DFT results

We ran HSE06 hybrid DFT on tetragonal Ca2AlN4 [#139] and found that its theoretical band gap is 0.00 eV.
We ran AM05 on L12 TiPd3 [#221] and found that its average volume per atom is 14.4 A^3/atom. In the lab, it shows a volume of 13.94 Å³/atom (diffraction).
When monoclinic CaMgScWO6 [#8] is calculated with SevenNet-l3i5 (machine-learned potential), the compression modulus is 151 GPa.
When monoclinic Ca2MgN2 [#12] (+1% (001) biaxial strain) is calculated with r2SCANh, the theoretical lowest direct band-gap energy E_dir is 1.235 eV.
We ran AM05 on tetragonal LaZr3 [#123] and found that its DOS near EF (about ±0.2 eV) is 1.363 states/eV per atom and its ⟨vF⟩ is 3.491 10⁵ m/s.
We ran DFT (PBEsol) on rhombohedral Zr2RuAl3 [#166] and found that its ρ0λ within the basal plane is 16.22 10⁻¹⁶ Ω m², its (ρλ)_c is 10.40 10⁻¹⁶ Ω m², its isotropic Poisson ratio (VRH) is 0.271, its longitudinal sound velocity vl (polycrystalline) is 6.442 km s⁻¹, its polycrystalline shear wave velocity is 3.611 km s⁻¹ and its elastic-constant Debye temperature TD is 467.4 K.
We ran PET-MAD-S 1.6 (machine-learned potential) on WC-type zirconium monotelluride and found that its E_f is -1.06 eV per atom.
When hexagonal Ti4GaGeN2 [#187] is calculated with HISS, the theoretical band gap is 0.00 eV.